Simulation summary

At the r2SCAN+rVV10 level, trigonal Sn3Cl2Br4 (P-3m1) shows a cell volume per atom of 32.2 Å3/atom.
At the SevenNet-l3i5+D3(BJ) (machine-learned potential) level, trigonal ScAgSe2 (P3m1) shows a cell volume per atom of 23.2 Å3/atom.
According to LDA, tetragonal GeS2 (I-42d) (+1% (100) biaxial strain) has a cell volume per atom of 22.0 Å3/atom. In the lab, unstrained GeS2 (I-42d) shows a volume of 22.88 Å³/atom (diffraction).
At the r2SCAN level, tetragonal BaCaMnO4 (I4mm) (under uniaxial strain of +1% in the [001] direction) shows a cell volume per atom of 13.3 Å3/atom.
At the PBEsol level, rhombohedral Pt3AuSn8 (R-3) (under 6 GPa) shows a cell volume per atom of 22.2 Å3/atom.
At the r2SCAN level, CsKNaSb (P-3m1) shows a cell volume per atom of 41.7 Å3/atom.
According to r2SCAN+D3(BJ), monoclinic C6H7N3OS (P2_1/c) (under 3 GPa) has a cell volume per atom of 8.9 Å3/atom. In the lab, C6H7N3OS (P21/c) at ambient pressure shows a volume of 10.95 Å³/atom (293 K, diffraction).
At the PBEsol level, tetragonal SnZn4Se5 (I4/mmm) (under 5 GPa) shows a cell volume per atom of 18.8 Å3/atom.
At the rev-vdW-DF2 level, MgSn3O4 (P4mm) (at 1 GPa) shows a cell volume per atom of 17.1 Å3/atom.
According to r2SCAN+D3(BJ), HfZr3STe7 (P3m1) has a cell volume per atom of 29.8 Å3/atom.
According to PBEsol, cubic TiCu3 (Pm-3m) has a cell volume per atom of 12.9 Å3/atom.
At the GFN1-xTB (tight binding) level, monoclinic WMoSe4 (Pm) (remark: doubtful: it relaxed to a cell whose proportions differ from the given one's by over 8%) shows a cell volume per atom of 19.2 Å3/atom.
At the CHGNet 0.3.0 (machine-learned potential) level, BaSiO3 (P212121) (at 1.5 GPa) shows a cell volume per atom of 16.4 Å3/atom.
At the r2SCAN level, orthorhombic CsNa5As2 (Immm) shows a cell volume per atom of 33.2 Å3/atom.
According to MACE-MPA-0 (machine-learned potential), Cd4SnS5 (R-3m) has a cell volume per atom of 21.6 Å3/atom.
At the PBEsol level, tetragonal Hf4NbN4 (I4/m) shows a cell volume per atom of 12.4 Å3/atom.